{"compound": "hexagonal Kr (krypton)", "space_group": "P63/mmc", "system": "P = 4 GPa", "method": "MS-B86bl", "orientationally averaged effective hole mass (harmonic average) [mₑ]": 1.427}
{"compound": "tetragonal Ru3 Ta2 Ti2 W1", "space_group": "P4mm", "method": "HSE06 hybrid DFT", "formation enthalpy [eV atom⁻¹]": -0.61}
{"compound": "BiAs2PSe2Te4", "space_group": "Pm", "method": "MVS", "calculated smallest direct gap [eV]": 0.514}
{"compound": "W2CoPt4Cu", "space_group": "P4/mmm", "method": "SevenNet-0 (machine-learned potential)", "remark": "without LO-TO splitting", "highest phonon wavenumber at q = 0 (without LO–TO splitting) [cm-1]": 176}
{"compound": "orthorhombic Mn6 Ni1 Pd5", "space_group": "Immm", "method": "PBEsol+DMFT", "remark": "not the ground state", "max. long-lived d moment (PM state) [Bohr magnetons]": 3.943, "maximum instantaneous local moment of a d shell [Bohr magnetons]": 4.025}
{"compound": "tetragonal Al5 Mn2 Zr1", "space_group": "I4/mmm", "method": "DFT (PBEsol)", "magnetic moment per atom [μB/atom]": 0.00}
{"compound": "trigonal Hf1 Se10 Sn2 Zr2", "space_group": "P3m1", "method": "rev-vdW-DF2", "cell volume per atom [Å^3/atom]": 25.6}
{"compound": "cubic SiS2 (silicon disulfide)", "space_group": "Fd-3m", "method": "DFT (PBEsol)", "cell volume per atom [Å^3/atom]": 38.6, "experiment": "SiS2 (I-42d): volume = 21.34 Å³/atom (diffraction)"}
{"compound": "hexagonal Mo1 Ni7", "space_group": "P-6m2", "method": "HISS", "cell volume per atom [Å^3/atom]": 10.8}
{"compound": "V2SnPt2Te10", "space_group": "Cm", "method": "HSE06+D3(BJ)", "calculated E_gap [eV]": 0.00}
{"compound": "tetragonal Al1 Ni2", "space_group": "I4/mmm", "method": "HSE06 hybrid DFT", "density of states within about 0.2 eV of the Fermi energy [states/eV per atom]": 0.358, "average v_F [10⁵ m/s]": 6.255}
{"compound": "orthorhombic F (fluorine)", "space_group": "Pbca", "method": "rVV10", "cell volume per atom [Å^3/atom]": 14.0}
{"compound": "rhombohedral Hf1 O3 Zn1", "space_group": "R-3", "system": "P = 6 GPa", "method": "r2SCAN meta-GGA", "remark": "doubtful", "orientationally averaged effective hole mass (harmonic average) [mₑ]": 1.590}
{"compound": "WRu4NiAl2", "space_group": "R-3m", "system": "+2.4% biaxial strain in the (10-10) plane", "method": "r2SCAN meta-GGA", "density of states within about 0.2 eV of the Fermi energy [states/eV per atom]": 0.678, "energy relative to the unstrained structure [meV per atom]": 21.48, "mean biaxial stress (tension positive) [GPa]": 10.22}
{"compound": "orthorhombic Bi2 Li1 Na1 Te4", "space_group": "Imma", "system": "ordering with Imma symmetry, 46% of pairs unlike", "method": "r2SCAN meta-GGA", "density [g/cm³]": 6.334, "mean nearest-neighbour (NN) spacing [Å]": 3.142, "a-axis lattice constant [Å]": 8.891, "lattice parameter b [Å]": 8.959, "unit-cell parameter c [Å]": 12.62}
{"compound": "orthorhombic HfTe5 (hafnium pentatelluride)", "space_group": "Cmcm", "system": "uniaxial ε_[001] = +3%, ε_⊥ = 0", "method": "rev-vdW-DF2", "axial stress under uniaxial loading (tensile positive) [GPa]": 1.907}
{"compound": "rhombohedral Bi1 Hf1 Mg2 O6", "space_group": "R3", "method": "r2SCAN meta-GGA", "a-axis lattice constant [Å]": 5.364, "unit-cell parameter c [Å]": 14.35, "density [g/cm³]": 7.411, "mean nearest-neighbour (NN) spacing [Å]": 2.056, "shortest Bi–X distance (X in the first shell) [Å]": 2.202, "maximum first-shell bond length around bismuth [Å]": 2.317}
{"compound": "rhombohedral Ag1 Co4 Ga2 Ni1", "space_group": "R-3m", "method": "DFT (PBEsol)", "density of states within about 0.2 eV of the Fermi energy [states/eV per atom]": 1.022, "electron spin polarization in an energy window around E_F [%]": -48.72, "highest spin moment of any atom [Bohr magnetons]": 0.992}
{"compound": "tetragonal Co2 Pt1 V1", "space_group": "P4/mmm", "method": "r²SCAN-L", "remark": "doubtful", "density of states within about 0.2 eV of the Fermi energy [states/eV per atom]": 0.613, "average v_F [10⁵ m/s]": 2.668, "electron spin polarization in an energy window around E_F [%]": -80.00, "highest spin moment of any atom [Bohr magnetons]": 1.035}
{"compound": "RbBaCl3", "space_group": "R-3", "method": "PET-OMat-S (machine-learned potential)", "formation enthalpy [eV atom⁻¹]": -2.45}
{"compound": "CH3Cl3Sn", "space_group": "Pnma", "system": "+2.4% shear strain between [001] and [010]", "method": "rVV10", "CBM effective mass [mₑ]": 0.67}
{"compound": "tetragonal Ca1 Mn2 P2", "space_group": "I4/mmm", "system": "(001) plane strained biaxially by +1%, remaining dimensions unchanged", "method": "r2SCAN meta-GGA", "density of states within about 0.2 eV of the Fermi energy [states/eV per atom]": 0.574, "electron spin polarization in an energy window around E_F [%]": -48.37, "highest spin moment of any atom [Bohr magnetons]": 1.463, "experiment": "Ca1 Mn2 P2 (P-3m1): ordered moment = 4.2 μB (for Mn, give or take 0.5, at a low temperature, by neutron diffraction, on a single crystal)"}
{"compound": "orthorhombic Co1 Cu1 Ir4 Ru2", "space_group": "C222", "method": "r2SCAN meta-GGA", "density of states within about 0.2 eV of the Fermi energy [states/eV per atom]": 1.020, "electron spin polarization in an energy window around E_F [%]": -3.14, "highest spin moment of any atom [Bohr magnetons]": 1.841}
{"compound": "rhombohedral Al8 Ca1 Y3", "space_group": "R3m", "method": "WC", "density of states within about 0.4 eV of the Fermi energy [states/eV per atom]": 0.546}
{"compound": "tetragonal Ag2 Au8 Nb1 V1", "space_group": "P4/mmm", "method": "PET-OMat-S (machine-learned potential)", "formation enthalpy [eV atom⁻¹]": -0.07}
{"compound": "monoclinic Al3 As1 Ga1 P3", "space_group": "Pm", "method": "HSE06 hybrid DFT", "calculated E_gap [eV]": 2.04}
{"compound": "Sr2TiOsO6", "space_group": "Fm-3m", "method": "PET-OMat-S (machine-learned potential)", "Hill shear modulus [GPa]": 83.19, "polycrystalline Young's modulus (Hill) [GPa]": 216.2, "second-order elastic constant C11 [GPa]": 317.1, "second-order elastic constant C12 [GPa]": 111.2, "second-order elastic constant C44 [GPa]": 72.12, "Poisson's ratio (Hill)": 0.300}
{"compound": "ε1-Cu3Ge", "space_group": "Pmmn", "system": "-2% uniaxial strain along [100]", "method": "r2SCAN meta-GGA", "maximum first-shell bond length around copper [Å]": 2.687, "mean transverse normal strain [%]": 0.711}
{"compound": "orthorhombic O (oxygen)", "space_group": "Cmcm", "method": "r²SCAN+D3(BJ)", "calculated smallest direct gap [eV]": 1.345}
{"compound": "monoclinic Mo2 O8 Ta1 W1", "space_group": "P2/m", "system": "applied [100]–[001] shear of +3.38%", "method": "PET-OMAD-S (machine-learned potential)", "energy relative to the unstrained structure [meV per atom]": 12.29, "shear stress τ [GPa]": 10.42}
{"compound": "ScHf5N4", "space_group": "C2/m", "method": "PET-OMat-S (machine-learned potential)", "Hill shear modulus [GPa]": 88.19, "polycrystalline Young's modulus (Hill) [GPa]": 228.3, "Poisson's ratio (Hill)": 0.294, "v_L (polycrystal) [km/s]": 5.063, "v_t (polycrystal) [km/s]": 2.733, "θ_D from elastic constants [K]": 377.1}
{"compound": "tetragonal Au1 Cd2 La1 Pt1", "space_group": "P4/nmm", "method": "PET-MAD-S 1.6 (machine-learned potential)", "remark": "without LO-TO splitting", "highest phonon wavenumber at q = 0 (without LO–TO splitting) [cm-1]": 181}